{"compound": "ordered AuBr0.5I0.5", "space_group": "P-421m, tetragonal", "system": "ε_[110] = +1%, uniaxial", "method": "r²SCAN+D3(BJ)", "volume [Å³ per atom]": 29.9}
{"compound": "Zr2AgAl", "space_group": "Cmmm", "method": "PET-MAD-S 1.6 (machine-learned potential)", "volume [Å³ per atom]": 19.4}
{"compound": "La2Fe3MoC4", "space_group": "C222", "method": "MACE-MPA-0 (machine-learned potential)", "volume [Å³ per atom]": 13.4}
{"compound": "CsScS2", "space_group": "P63/mmc", "system": "at 1.5 GPa", "method": "LDA", "volume [Å³ per atom]": 23.5}
{"compound": "La6As3P", "space_group": "Cm", "system": "+0.5% uniaxial strain along [100]", "method": "HISS", "volume [Å³ per atom]": 33.6}
{"compound": "ScZnCoGa", "space_group": "F-43m, cubic", "method": "WC", "volume [Å³ per atom]": 14.2}
{"compound": "Zn4Hg2Se2TeS3", "space_group": "C2", "method": "PBEsol", "volume [Å³ per atom]": 23.5}
{"compound": "pyrochlore scandium disilicate", "system": "8 GPa", "method": "PET-OMAD-S+D3(BJ) (machine-learned potential)", "volume [Å³ per atom]": 8.7, "measured": "Sc2Si2O7 (C2/m) at ambient pressure: volume 11.47 Å³/atom (diffraction)"}
{"compound": "Cu2HfAs2", "space_group": "P-3m1", "method": "PET-OMat-S (machine-learned potential)", "volume [Å³ per atom]": 17.2}
{"compound": "lanthanum fluorosulfide", "space_group": "P63/mmc, hexagonal", "method": "r2SCAN", "volume [Å³ per atom]": 19.6, "measured": "LaSF (P4/nmm): volume 19.09 Å³/atom (diffraction)"}
{"compound": "La6SnPbO4", "space_group": "Cmmm", "method": "HSE06", "volume [Å³ per atom]": 23.6}
{"compound": "In4B2As3Sb3", "space_group": "P3m1, trigonal", "method": "rev-vdW-DF2", "volume [Å³ per atom]": 27.6}
{"compound": "MgHgSe2", "space_group": "P21/m", "method": "PET-MAD-S 1.6 (machine-learned potential)", "volume [Å³ per atom]": 24.9}
{"compound": "AgAl5", "space_group": "C2/m", "method": "r²SCAN-L", "volume [Å³ per atom]": 16.2}
{"compound": "Li3YAs2", "space_group": "C2/m, monoclinic", "method": "Hartree-Fock", "volume [Å³ per atom]": 19.0}
{"compound": "chalcopyrite ZnGeSb2", "space_group": "I-42d", "method": "PET-OMAD-S (machine-learned potential)", "volume [Å³ per atom]": 28.1}
{"compound": "Nb3WO6", "space_group": "R3, rhombohedral", "method": "PET-MAD-S 1.6 (machine-learned potential)", "volume [Å³ per atom]": 11.4}
{"compound": "VRh", "space_group": "Cmmm, orthorhombic", "method": "vdW-DF2", "volume [Å³ per atom]": 14.6, "measured": "VRh (P4/mmm): volume 13.58 Å³/atom (diffraction)"}
{"compound": "ZrHf2O6", "space_group": "Cm", "method": "PBEsol", "volume [Å³ per atom]": 12.9}
{"compound": "CoAg2Cu", "space_group": "P4/mmm", "method": "HSE06", "volume [Å³ per atom]": 15.2}
{"compound": "Mg3MoP4", "space_group": "Pmn21, orthorhombic", "system": "ε_[100] = +0.5%, uniaxial", "method": "PET-OMAD-S (machine-learned potential)", "volume [Å³ per atom]": 23.5}
{"compound": "Ca2La4Sn2ON", "space_group": "I4/mmm, tetragonal", "method": "PBEsol", "volume [Å³ per atom]": 24.4}
{"compound": "RuGe2", "space_group": "C2/m", "system": "at 15 GPa", "method": "PBEsol", "volume [Å³ per atom]": 14.2}
{"compound": "Ag3SO4F", "space_group": "P-43m, cubic", "method": "PET-MAD-S 1.6 (machine-learned potential)", "volume [Å³ per atom]": 13.9}
{"compound": "CaAgAsO4", "space_group": "Cmcm, orthorhombic", "method": "PBEsol", "volume [Å³ per atom]": 13.7}
{"compound": "NiAs-type MgS", "space_group": "P63/mmc", "method": "PET-OMAD-S (machine-learned potential)", "volume [Å³ per atom]": 17.5, "measured": "MgS (Fm-3m): volume 17.61 Å³/atom (diffraction)"}
{"compound": "SrIrCoSi2", "space_group": "I-4m2, tetragonal", "method": "PET-OMat-S (machine-learned potential)", "volume [Å³ per atom]": 17.4}
{"compound": "BeCdSn2Sb2As2", "space_group": "Fmm2", "method": "PBEsol", "volume [Å³ per atom]": 27.6}
{"compound": "spinel magnesium orthogermanate", "method": "SevenNet-0+D3(BJ) (machine-learned potential)", "volume [Å³ per atom]": 10.2, "measured": "volume 10.01 Å³/atom (diffraction)"}
{"compound": "ordered Ba0.5Sr0.5ZnSn", "space_group": "P-3m1, trigonal", "method": "PET-OMat-S (machine-learned potential)", "volume [Å³ per atom]": 30.4}
{"compound": "CaMg2CdO4", "space_group": "Cmmm, orthorhombic", "method": "MACE-MPA-0 (machine-learned potential)", "volume [Å³ per atom]": 12.0}
{"compound": "SnSi3", "space_group": "P3m1", "system": "+0.75% biaxial strain in the (0001) plane", "method": "GFN1-xTB (tight binding)", "volume [Å³ per atom]": 24.4}